Y2VCo2 (Immm)
functional: RPA@r2SCAN
formation energy: -0.08 eV/atom

rhombohedral LiGdS2 (R-3m)
functional: HSE
remark: doubtful: it includes the strain energy of another functional's geometry
formation energy: -1.98 eV/atom

FePt6Au (I4/mmm)
functional: BEEF-vdW
remark: doubtful: it includes the strain energy of another functional's geometry
formation energy: 0.01 eV/atom

trigonal TiZrN2 (P3m1)
functional: LAK
remark: doubtful: it includes the strain energy of another functional's geometry
formation energy: -1.77 eV/atom

hexagonal MoW3Se8 (P-6m2)
functional: PET-OMat-S (machine-learned potential)
remark: doubtful: it includes the strain energy of another functional's geometry
formation energy: -0.57 eV/atom

orthorhombic Ga2Au2Sr (Fddd)
functional: PET-OMat-S (machine-learned potential)
formation energy: -0.51 eV/atom

trigonal Pt2ZrS2Se4 (P3m1)
functional: r2SCAN+D3(BJ)
formation energy: -0.87 eV/atom

USb (P63/mmc), started as wurtzite
functional: GGA-PBEsol
formation energy: 0.53 eV/atom
experiment: USb (Fm-3m): formation enthalpy = -138.1 kJ/mol, or -0.7155 eV/atom (298.15 K, National Bureau of Standards selected thermochemical value)

monoclinic CdCu2SiS2Te2 (C2)
functional: SevenNet-0 (machine-learned potential)
formation energy: -0.34 eV/atom

UAs2O6 (P-3m1)
functional: MACE-MPA-0 (machine-learned potential)
formation energy: -1.88 eV/atom

rhombohedral AlCr2YO6 (R3)
functional: HSE
formation energy: -2.82 eV/atom

tetragonal YO2 (I41/amd)
functional: GGA-PBEsol
formation energy: -2.53 eV/atom

GaPbBi2 (Fm-3m)
functional: HSE
formation energy: 0.17 eV/atom

tetragonal CdAuCaGe2 (I-4m2)
functional: RPA@r2SCAN
formation energy: -0.31 eV/atom

monoclinic SbSe2 (C2/m)
functional: LDA
remark: doubtful: it includes the strain energy of another functional's geometry
formation energy: -0.18 eV/atom

monoclinic HfSnSSe3 (Pm)
functional: r2SCAN+rVV10
formation energy: -1.01 eV/atom

Pb2GeO4 (I4/mmm)
functional: LAK
remark: doubtful: it includes the strain energy of another functional's geometry
formation energy: -1.54 eV/atom

trigonal AlNbTiC (P-3m1)
functional: r²SCAN
formation energy: -0.73 eV/atom

orthorhombic Al4NiPtCu2 (Fmm2)
functional: r²SCAN
formation energy: -0.57 eV/atom

tetragonal SnV7 (I4/mmm)
functional: rev-vdW-DF2
formation energy: 0.03 eV/atom

AgCu2PTe4 (Ama2)
functional: r²SCAN
formation energy: 0.03 eV/atom

C12H12Br12 (P-1)
functional: HSE
remark: doubtful: it includes the strain energy of another functional's geometry
formation energy: -0.04 eV/atom

triclinic Hf4CN2 (P1), 25% unlike-species pairs, P1 ordering
functional: MACE-MPA-0 (machine-learned potential)
formation energy: -1.35 eV/atom

TaSn2PtS8 (P2/m)
functional: vdW-DF2
remark: doubtful: it includes the strain energy of another functional's geometry
formation energy: -0.53 eV/atom

trigonal Ti3Si5C8 (P3m1)
functional: PET-OMAD-S (machine-learned potential)
formation energy: -0.12 eV/atom

Co2WAl3 (P-4m2)
functional: HSE
remark: doubtful: it includes the strain energy of another functional's geometry
formation energy: 0.11 eV/atom

orthorhombic NbW2Ta3 (Cmmm)
functional: PET-OMat-S (machine-learned potential)
formation energy: -0.05 eV/atom

monoclinic Au3RbS2 (C2/m)
functional: r²SCAN
formation energy: -0.40 eV/atom

Al6C3N2 (R-3m)
functional: r2SCAN+rVV10
remark: doubtful: it includes the strain energy of another functional's geometry
formation energy: -0.70 eV/atom

tetragonal Al5Ni3PtIr (P4mm)
functional: HSE
remark: doubtful: it includes the strain energy of another functional's geometry
formation energy: -0.90 eV/atom

cubic Cu2YAl (Fm-3m)
functional: PET-OMAD-S (machine-learned potential)
formation energy: -0.35 eV/atom

Cs2Hg2Te3 (C2/m)
functional: HSE
formation energy: -0.68 eV/atom